First-principles data

With MS1, we obtain for hexagonal Zr5Ge3 (P63/mcm, No. 193) a density of electronic states g(E) within roughly 0.4 eV on either side of the Fermi level of 0.497 states/eV per atom.

Calculations on rhombohedral AsCl3 (arsenous chloride) (R-3, No. 148) with GW (G0W0 from PBEsol) yield a computed energy gap of 6.4 eV.

Calculations on monoclinic Bi3Sb2Te2 (C2/m, No. 12) with PET-OMAD-S (machine-learned potential) (remark: without LO-TO splitting) yield an ω_max(Γ) of 139 cm-1.

With HSE06 hybrid DFT, we obtain for orthorhombic Nb2Se5 (Pmma, No. 51) a computed energy gap of 0.0 eV.

Calculations on KLiZnO2 (C2/m) with SevenNet-l3i5 (machine-learned potential) yield a volume of 13 A^3/atom.

With r2SCAN meta-GGA, we obtain for tetragonal Co2NiGa (P4/mmm, No. 123) a volume of 11 A^3/atom.

Calculations on MoW7 (P4/mmm) with DFT (PBEsol) yield a volume of 16 A^3/atom.

In experiments on unstrained SnO2 (P42/mnm), the volume is 11.92 Å³/atom (diffraction). Calculations on rutile SnO2 (P42/mnm) (+0.8% uniaxial strain along [110]) with r²SCAN+rVV10 yield a volume of 12 A^3/atom.

Calculations on CuGaSi2O6 (R3) with HSE06 hybrid DFT yield a computed energy gap of 2.4 eV.

Calculations on Magnéli phase Ti9O17 (-1% biaxial strain in the (010) plane) with GFN1-xTB (tight binding) yield a density of electronic states g(E) within roughly 0.4 eV on either side of the Fermi level of 0.885 states/eV per atom, an energy difference ΔE with respect to the unstrained lattice of 1.558 meV/atom and a mean in-plane normal stress in the tension-positive convention of -2.869 GPa.

With HSE06 hybrid DFT, we obtain for rhombohedral CdInSbTe (R3m, No. 160) a heat of formation of -0.4 eV/atom.

With optPBE-vdW, we obtain for trigonal Ti2W7 (P-3m1, No. 164) (on the lattice of Hf2W7) a density of electronic states g(E) within roughly 0.2 eV on either side of the Fermi level of 0.835 states/eV per atom.